hybrid DFT (HSE06) gives Co5PtCu6 (space group P-62m) a magnetization M of 0.87 μ_B/atom.
TASK gives Fe6Ga3Al2V (space group Immm) (remark: doubtful) a magnetization M of 0.98 μ_B/atom.
hybrid DFT (HSE06) gives tetragonal NbMnPt2 (space group I4/mmm) (remark: not the ground state) a magnetization M of 0.89 μ_B/atom.
hybrid DFT (HSE06) gives cubic SrCe3Hg4 (space group Im-3m) a magnetization M of 0.45 μ_B/atom.
DFT (LDA) predicts that tetragonal FeCu2Zn4 (space group I4/mmm) (remark: doubtful: the run may have ended in a false, metastable or unconverged electronic or spin state) has a magnetization M of 0.00 μ_B/atom.
LAK gives L21 FeCo2Ge (-0.8% axial strain in the [111] direction) a magnetization M of 1.50 μ_B/atom. As measured, unstrained FeCo2Ge (Fm-3m) has a saturation moment per atom of 1.498 μB (polycrystal, saturation magnetization).
DFT (r2SCAN) predicts that tetragonal Li3UO4 (space group I4/mmm) (+1% axial strain in the [100] direction) has a magnetization M of 0.12 μ_B/atom.
hybrid DFT (HSE06) gives orthorhombic Nd2Ni2Ga (space group Immm) a magnetization M of 1.20 μ_B/atom.
PBEsol+SOC predicts that cubic Fe2AlGe (space group Fm-3m) has a magnetization M of 0.06 μ_B/atom.
rev-vdW-DF2 predicts that TiMnTe4 (space group P-3m1) (at 2 GPa) has a magnetization M of 0.44 μ_B/atom.
N12-SX gives trigonal VInBiF6 (space group P3) a magnetization M of 0.33 μ_B/atom.
DFT (r2SCAN) gives orthorhombic Fe2BiSbO8 (space group Immm) (+1.6% axial strain in the [100] direction) a magnetization M of 0.00 μ_B/atom.